Simulation summary

According to r²SCAN, HfFeAl5 [P4/mmm] (at 2.5 GPa) has an atomic volume of 16 A^3/atom.
According to r²SCAN, K₂GeCl₆ [I4/m] has a theoretical band gap of 2.4 eV.
According to optPBE-vdW, LiTiIrSn [F4̄3m] has a conduction-band effective mass of 0.92 mₑ.
According to GLLB-SC, SiIBr2 [C2/m] has a directional harmonic mean hole mass ⟨1/m_h*⟩⁻¹ of 1.941 mₑ.
At the HSE06 level, tetraindium triselenide [Pnnm] (+3.6% shear deformation between [010] and [001]) shows a theoretical band gap of 0.7 eV. Experiment gives unstrained In4Se3 (Pnnm) a band gap of 0.65 eV.
According to PET-OMAD-S (machine-learned potential), BaAl4 [I4/mmm] (-1.5% biaxial strain in the (001) plane) (remark: without LO-TO splitting) has an ω_max(Γ) of 324 cm-1.
At the HSE06+D3 level, COTe [R3m] (at 0.5 GPa) shows a volume change of -9.370 %.
According to r2SCAN+rVV10, TiSnPtS₆ [P3m1] has an atomic volume of 21 A^3/atom.
At the HSE06 level, LaNa₂BiS₄ [P1̄] ([001] axis strained uniaxially by -2%) shows a theoretical direct band gap of 3.418 eV.
According to RPA@PBEsol, Fe5Ge [P-3m1] (spins ferromagnetic) (remark: doubtful: it includes the strain energy of another functional's geometry) has an E_form of 0.0 eV atom⁻¹.
According to r2SCAN+rVV10, HfSn2PtS8 [P3m1] (+3.6% biaxial strain in the (0001) plane, other dimensions held) has a median optical transition energy of 4.518 eV, an E(ε) − E(0) of 31.41 meV/atom and a mean in-plane stress σ_∥ (positive = tensile) of 5.997 GPa.
At the HSE12s level, barium iron tantalate [P4/mmm] (biaxial ε_∥ = -0.8%, (001) plane) (remark: not the ground state) shows a total magnetic moment per atom of 0.5 μB/atom.
According to PBEsol, LaB₂C [R3̄m] has a mass density of 5.695 g/cm3, an average nearest-neighbor distance of 1.774 angstrom, a lattice parameter along the a axis of 6.662 angstrom, a unit-cell parameter c of 11.78 angstrom and a mean first-shell distance at the La site of 2.838 angstrom.
According to PET-OMat-S (machine-learned potential), Ni₃Cu₃Ga₂ [Pmmm] (remark: without LO-TO splitting) has an ω_max(Γ) of 260 cm-1.
At the HSE06 level, Na₂Sb₂SeS₃ [Pm] shows a lattice parameter along the a axis of 7.132 angstrom, a lattice parameter b of 3.980 angstrom, a unit-cell parameter c of 7.199 angstrom, a mass density of 3.995 g/cm3 and an average nearest-neighbor distance of 2.650 angstrom.
At the LDA level, Au₂Al₂C₃ [R3m] (external pressure of 3 GPa) shows a density of electronic states g(E) within roughly 0.2 eV on either side of the Fermi level of 0.400 states/eV per atom.